Simulation summary

Na2SrSbF [P4/mmm] by LDA → atomic volume 21.8 Å3/atom
AuAlS2 [#15], +0.75% (001) biaxial strain by r²SCAN → a-axis lattice constant 14.62 Å, b-axis lattice constant 3.581 Å, c-axis length 6.140 Å, mass per unit volume 6.264 g/cm3, average nearest-neighbour interatomic distance 2.344 Å, smallest first-neighbour distance of aluminum 2.377 Å
Cu2CoSiS4 [#121] by PBEsol+DMFT (remark: not the ground state) → calculated band gap 2.12 eV
Y2SH4 [#166] by PET-OMat-S+D3(BJ) (machine-learned potential) → arithmetic mean of the Voigt and Reuss shear moduli 55.85 GPa, VRH Young's modulus 138.7 GPa, C11 188.8 GPa, C12 65.66 GPa, C13 45.60 GPa, C33 132.1 GPa
PbSn2ZnSe4 [#8] by PBEsol → conduction-band effective mass 0.22 m_0
Pt4TeS3 [#6] by r2SCAN+rVV10 → atomic volume 20.3 Å3/atom
Mn2Pd3Cu [#123] by PBEsol → atomic volume 13.6 Å3/atom
RhCdIn [#74] by PBEsol → mean density of states in a window of roughly ±0.4 eV centred on EF 0.354 states/eV per atom, arithmetic mean of the Voigt and Reuss shear moduli 49.88 GPa, VRH Young's modulus 129.8 GPa, max. Γ phonon freq. (computed cell) 238.1 cm-1, mixing enthalpy with respect to I4/mcm RhIn2 and I4/mcm RhCd2 -45.02 meV atom⁻¹, Poisson's ratio (Voigt–Reuss–Hill average) 0.301
N [#20] by HSE06+D3 → calculated band gap 9.55 eV [experiment: N2 (Pa-3): optical gap = 8.5 eV (film, 6 K, VUV absorption)]
ScIn2N3 [#164] by PET-OMat-S+D3(BJ) (machine-learned potential) → incompressibility 182 GPa
CTe2 [#205] by rSCAN (remark: doubtful: it includes the strain energy of another functional's geometry) → E_f 1.09 eV/atom
NaCaLaBr6 [#143] by HSE06 → frequency of the lowest Γ-point optical mode (negative values denote imaginary frequencies) 50.00 cm-1
InSbTe2 [#12] by SevenNet-0 (machine-learned potential) → atomic volume 33.8 Å3/atom
LiAu [P4/nmm], 2 + 2 superlattice by PBEsol → mean density of states in a window of roughly ±0.4 eV centred on EF 0.207 states/eV per atom
Mg3Zr [#187] by r²SCAN → in-plane ρ0 × λ (⊥ c) 11.82 10⁻¹⁶ Ω m², out-of-plane (c-axis) ρλ product 18.19 10⁻¹⁶ Ω m²
HgGa4As4S [#160] by SCAN (remark: doubtful: it includes the strain energy of another functional's geometry) → E_f -0.36 eV/atom
kesterite Ag2ZnSnTe4 by LDA → atomic volume 30.6 Å3/atom
TaMo [#67] by HSEsol → calculated band gap 0.00 eV
ZnY2O4 [#227] by r²SCAN → total (electronic + ionic) dielectric constant 16.4
MoSi5C6 [#156] by r²SCAN → calculated band gap 0.00 eV
MgZn3S2Te2 [#5], uniaxial [100] strain of +1.6%, laterally clamped by PBEsol → frequency of the lowest Γ-point optical mode (negative values denote imaginary frequencies) 65.14 cm-1
LuAl2Si2 [#164], +0.8% (0001) biaxial strain by PBEsol → mean density of states in a window of roughly ±0.2 eV centred on EF 0.283 states/eV per atom, strain energy 1.154 meV atom⁻¹, avg. in-plane stress (+ = tension) 1.199 GPa
Hf2IClBr4 [#6] by r2SCAN+D3(BJ) (remark: without LO-TO splitting) → highest phonon wavenumber at q = 0 (without LO–TO splitting) 280 cm-1
half-Heusler TiPdGe, +1.5% biaxial strain parallel to (110), zero out-of-plane strain by r²SCAN → frequency of the lowest Γ-point optical mode (negative values denote imaginary frequencies) 191.6 cm-1
BaPdCdGa [#160], uniaxial [0001] strain of +2%, laterally clamped by HSE06 → frequency of the lowest Γ-point optical mode (negative values denote imaginary frequencies) 56.55 cm-1
Ti2VAu [#40] by vdW-DF-cx (remark: doubtful: the average over energy may be far from the value at the Fermi level itself, and can even change the other way) → mean density of states in a window of roughly ±0.2 eV centred on EF 0.840 states/eV per atom
HgZn3Se3Te [#156] by r2SCAN+rVV10 → E_f -0.57 eV/atom
Ag4SSe [#99] by SCAN+rVV10 → hole effective mass (harmonic mean over directions) 0.352 m_0
MgY2Rh [P4/mmm] by HSE06 (remark: without LO-TO splitting) → highest phonon wavenumber at q = 0 (without LO–TO splitting) 220 cm-1
Sr3Ga3Ge2SbO14 [P321] by r2SCAN+D3(BJ) → hole effective mass (harmonic mean over directions) 5.235 m_0
CoSi2 [#140], P = 4.5 GPa by PBEsol+DMFT → calculated band gap 0.00 eV
Ti3PtN [#221] by MACE-MPA-0 (machine-learned potential) → E_f -1.23 eV/atom